Calculated properties

Compound, Space group, System, Theory, Remark, Result, observed
Mg3Cd4S4Se3, No. 1, "neutral selenium monovacancy (VSe) (next to 3 Cd and 1 Mg), 28-atom host supercell", hybrid DFT (HSE06), -, average outward relaxation of the first-neighbor shell around the defect -0.327 angstrom; largest displacement magnitude among host-lattice atoms 0.566 angstrom, -
FePt2Ga, No. 139, -, DFT (r2SCAN), -, D(E) averaged from about 0.4 eV below to about 0.4 eV above E_F 0.450 states/eV per atom; electron spin polarization in an energy window around E_F -53.34 %; maximum atom-resolved spin moment 3.253 μB, -
VHfNbC3, No. 156, "(11-20) facet, 7.8-Å-thick slab", DFT (r2SCAN), -, E_surf 3.31 J/m2, -
HfZrNb2Sn2, I4mm, "Al substituting for Sn (next to 4 Hf, 4 Nb and 1 Zr), 1 in 10", r2SCAN+rVV10+SOC, doubtful: it includes the strain energy of another functional's geometry, substitution energy 0.37 eV, -
RaMnTeO6, No. 149, "neutral xenon interstitial (Xe_i), 27-atom host supercell", hybrid DFT (HSE06), -, calculated largest E_g near the Fermi energy 2.297 eV; calculated energy gap between occupied and unoccupied states 2.297 eV; total spin magnetic moment of the cell 9 μB; maximum atom-resolved spin moment 2.949 μB, -
ilmenite-type ZnSiO3, R-3, "Se substituting for Zn, 1 in 8", r2SCAN+rVV10, -, calculated largest E_g near the Fermi energy 2.627 eV; calculated energy gap between occupied and unoccupied states 2.627 eV, -
Pt4AuCu, No. 123, "(110) facet, 7.8-Å-thick slab", DFT (PBEsol), -, E_surf 2.00 J/m2, -
NbPt12Al3, No. 123, "neutral platinum monovacancy (VPt) (site 4 of 5), 32-atom host supercell", DFT (r2SCAN), -, D(E) averaged from about 0.4 eV below to about 0.4 eV above E_F 0.431 states/eV per atom, -
Mn4Rh3AuSb4, No. 215, -, BEEF-vdW, -, magnetization M 1.26 μB per atom, -
Y5Te, No. 123, "(110) facet, 5.4-Å-thick slab", DFT-LDA, -, work function Φ 2.60 eV, -
MnAl5, No. 11, -, r2SCAN+SOC, -, D(E) averaged from about 0.4 eV below to about 0.4 eV above E_F 0.496 states/eV per atom, -
MgV4O10, P-1, "neutral V vacancy (6-fold site), 30-atom cell", hybrid DFT (HSE06), -, calculated largest E_g near the Fermi energy 3.195 eV; calculated energy gap between occupied and unoccupied states 3.195 eV; total spin magnetic moment of the cell 1 μB; maximum atom-resolved spin moment 0.508 μB, -
HgZn5S3Se3, No. 6, "phosphorus substitutional on sulfur (PS) (next to 2 Hg and 2 Zn), 1 of 6 replaced", DFT (PBEsol), -, substitution energy 1.72 eV, -
ordered Hg0.2Zn0.8Se0.2Te0.8, No. 160, "aluminum substitutional on mercury (AlHg), 1 of 4 replaced", hybrid DFT (HSE06), -, calculated largest E_g near the Fermi energy 1.088 eV; calculated energy gap between occupied and unoccupied states 0.000 eV, -
Te (tellurium), No. 5, -, r2SCAN+D3(BJ), -, average volume per atom 34.4 Å³/atom, Te (P3221): volume = 33.77 Å³/atom (diffraction)
Rh2ZnIn2, No. 127, "neutral indium monovacancy (VIn), supercell size: 30 atoms, reference: pure elements", DFT (PBEsol), doubtful, defect formation energy 2.03 eV, -